Relaxed structures from a DFT study of InGaZnO4 (R3m) with Ta on 4% of the Ga sites (4.9×10²⁰ cm⁻³); crystal with Ga and Zn in separate layers, periodic array of neutral dopants, at the undoped r2SCAN lattice

They can include metastable forms, forms that only their symmetry keeps from distorting, and reference structures, such as a clean host or a free molecule. Many lattices were held, and may come from another functional.

A doped cell (24 Ga, 25 In, 100 O, 1 Ta and 25 Zn atoms), relaxed in r2SCAN on the undoped crystal's lattice:
175
Lattice="0 -9.557 -8.5883 8.2766 -4.7785 8.5883 -8.2766 -4.7785 8.5883" pbc="T T T"
Ta -1.655 -10.513 -6.063
O -0.016 -9.566 -6.06
Ga 1.733 -10.538 -6.047
Ga 0.017 -7.565 -6.047
O -1.655 -10.513 -4.093
O 1.629 -10.496 -4.114
O 0.001 -7.676 -4.114
In 4.969 -12.419 -3.057
In 0.006 -3.823 -3.057
In -4.972 -12.427 -3.037
In 1.661 -12.427 -3.037
In 3.325 -9.552 -3.037
In -1.655 -6.683 -3.037
In 1.667 -6.68 -3.037
In -1.655 -12.462 -2.94
In -3.343 -9.538 -2.94
In 0.033 -9.538 -2.94
O -3.312 -11.469 -1.972
O 0.001 -11.469 -1.972
O 3.311 -11.468 -1.983
O -1.655 -8.6 -1.972
O 1.684 -8.585 -1.963
O 0.001 -5.734 -1.983
Zn -3.316 -11.472 0.012
Zn 0.006 -11.472 0.012
Zn 3.307 -11.46 -0.016
Zn -1.655 -8.595 0.012
Zn 1.668 -8.594 0.008
Zn 0.005 -5.742 -0.016
O -1.655 -12.431 0.539
O -3.316 -9.554 0.539
O 0.006 -9.554 0.539
O -4.978 -12.431 0.554
O 1.667 -12.431 0.554
O 4.968 -12.446 0.587
O 3.322 -9.56 0.551
O -1.655 -6.676 0.554
O 1.659 -6.678 0.551
O -0.018 -3.81 0.587
Ga -3.294 -15.298 2.522
Ga -0.016 -15.298 2.522
Ga 3.232 -15.317 2.541
O -4.943 -14.331 2.512
O -1.655 -14.335 2.49
O 1.632 -14.331 2.512
O 4.982 -14.345 2.529
Ga -4.955 -12.418 2.527
Ga -1.655 -12.424 2.521
Ga 1.644 -12.418 2.527
Ga 4.949 -12.344 2.541
O -6.606 -11.45 2.512
O -3.307 -11.466 2.487
O -0.004 -11.466 2.487
O 3.295 -11.45 2.512
O 6.621 -11.447 2.515
Ga -3.311 -9.557 2.521
Ga 0 -9.557 2.521
Ga -6.619 -9.54 2.522
Ga 3.309 -9.54 2.522
Ga 6.621 -9.53 2.521
O -4.965 -8.602 2.49
O -1.655 -8.606 2.487
O 1.655 -8.602 2.49
O 4.965 -8.595 2.508
Ga -4.98 -6.7 2.522
Ga -1.655 -6.702 2.527
Ga 1.669 -6.7 2.522
Ga 4.97 -6.688 2.512
O -3.319 -5.756 2.512
O 0.008 -5.756 2.512
O 3.316 -5.738 2.508
Ga -3.372 -3.878 2.541
Ga 0.061 -3.878 2.541
Ga 3.334 -3.836 2.521
O 1.674 -2.878 2.515
O -1.655 -2.849 2.528
O -3.305 -15.29 4.476
O -0.005 -15.29 4.476
O 3.337 -15.275 4.474
O 4.965 -12.455 4.474
O -4.966 -12.424 4.474
O -1.655 -12.426 4.469
O 1.655 -12.424 4.474
O -6.618 -9.553 4.476
O -3.312 -9.556 4.469
O 0.002 -9.556 4.469
O 3.307 -9.553 4.476
O 6.621 -9.559 4.475
O -4.968 -6.695 4.476
O -1.655 -6.69 4.474
O 1.657 -6.695 4.476
O 4.962 -6.692 4.468
O -3.283 -3.808 4.474
O -0.027 -3.808 4.474
O 3.309 -3.822 4.475
In -0.003 -17.197 5.531
In -3.306 -11.466 5.546
In -0.005 -11.466 5.546
In -1.655 -8.607 5.546
In 4.96 -8.601 5.531
In -6.618 -5.74 5.531
In 3.308 -5.74 5.531
In 6.621 -5.734 5.502
In -1.655 -14.332 5.557
In 1.641 -14.33 5.552
In 3.299 -11.459 5.552
In -4.963 -8.603 5.557
In 1.653 -8.603 5.557
In -3.313 -5.75 5.552
In 0.003 -5.75 5.552
O -1.655 -16.257 6.616
O 1.655 -16.247 6.605
O -3.306 -13.376 6.607
O -0.004 -13.376 6.607
O 3.282 -13.363 6.625
O -4.961 -10.511 6.607
O -1.655 -10.513 6.602
O 1.65 -10.511 6.607
O 4.965 -10.512 6.605
O -3.31 -7.651 6.607
O -0.001 -7.651 6.607
O -6.63 -7.641 6.616
O 3.319 -7.641 6.616
O 6.621 -7.639 6.582
O -4.966 -4.779 6.605
O -1.655 -4.812 6.625
O 1.655 -4.779 6.605
O 4.972 -4.782 6.582
Zn 6.621 -7.724 8.496
Zn 4.898 -4.739 8.496
Zn -1.655 -16.242 8.574
Zn 1.659 -16.239 8.572
Zn -3.307 -13.375 8.571
Zn -0.004 -13.375 8.571
Zn 3.298 -13.372 8.596
Zn -4.96 -10.511 8.571
Zn -1.655 -10.513 8.566
Zn 1.649 -10.511 8.571
Zn 4.961 -10.52 8.572
Zn -3.309 -7.651 8.571
Zn -0.002 -7.651 8.571
Zn -6.617 -7.648 8.574
Zn 3.307 -7.648 8.574
Zn -4.957 -4.779 8.572
Zn -1.655 -4.793 8.596
Zn 1.646 -4.779 8.572
O -1.655 -14.34 9.14
O 1.644 -14.338 9.139
O -3.308 -11.467 9.134
O -0.003 -11.467 9.134
O 3.307 -11.457 9.139
O -4.97 -8.599 9.14
O -1.655 -8.604 9.134
O 1.66 -8.599 9.14
O -3.319 -5.743 9.139
O 0.008 -5.743 9.139
O 6.621 -5.734 9.126
O -0.002 -17.225 9.175
O 4.984 -8.588 9.175
O -6.642 -5.725 9.175
O 3.331 -5.725 9.175
O 0.001 -13.373 11.097
Ga -0.004 -11.466 11.1
O -1.655 -10.513 11.102
O 1.65 -10.517 11.097
Ga -1.655 -8.605 11.1
Ga 1.632 -8.615 11.109
O 3.292 -7.656 11.103
O -3.305 -7.648 11.097
O -0.006 -7.648 11.097
O 0.004 -11.471 13.056
O -1.655 -8.597 13.057
O 1.657 -8.6 13.063
O -0.006 -9.56 15.17
Zn 0.068 -9.518 17.084
